Calculated properties

ZrO(SO4) (zirconyl sulfate) [P4/nmm] by HSE06 hybrid DFT → theoretical minimum direct energy gap 5.38 eV
Sr2TaSbO6 [R-3] by r2SCAN meta-GGA → theoretical minimum direct energy gap 1.86 eV
antifluorite magnesium germanide by HSE06 hybrid DFT → theoretical minimum direct energy gap 1.75 eV [expt.: smallest direct gap = 1.64 eV (antifluorite, E0 transition at k = 0, tentative assignment, electroreflectance)]
Ba3Hf2SbO9 [P3m1] by HSE06 hybrid DFT → theoretical minimum direct energy gap 3.33 eV
NaAsSe2 [Cc] by HSE06 hybrid DFT → theoretical minimum direct energy gap 1.95 eV [expt.: NaAsSe2 (Pc): band gap = 1.75 eV (powder, optical absorption edge)]
Y2Se3Br [Immm] by HSE06 hybrid DFT → theoretical minimum direct energy gap 1.22 eV
KTaO3 [Pm-3m] by HSE06 hybrid DFT → theoretical minimum direct energy gap 4.24 eV, density ρ 7.03 g/cc, E_compound − E_competing phases -67 meV atom⁻¹ [expt.: smallest direct gap = 4.15 eV (295 K, spectroscopic ellipsometry), density = 7.013 g/cm³ (perovskite type, X-ray cell volume)]
BaSr2TeO6 [P21/c] by r2SCAN meta-GGA → theoretical minimum direct energy gap 3.93 eV
Cs2SnCl4 [Aea2] by HSE06 hybrid DFT → theoretical minimum direct energy gap 3.54 eV
AlI2Br [C2/m] by r2SCAN+D4 → theoretical minimum direct energy gap 3.84 eV
Rb2ThF6 [P-62m] by HSE06 hybrid DFT → theoretical minimum direct energy gap 8.80 eV, theoretical band-gap energy (incl. SOC) 8.63 eV
Zn2GeSe4 [I-42m] by HSE06 hybrid DFT → theoretical minimum direct energy gap 2.55 eV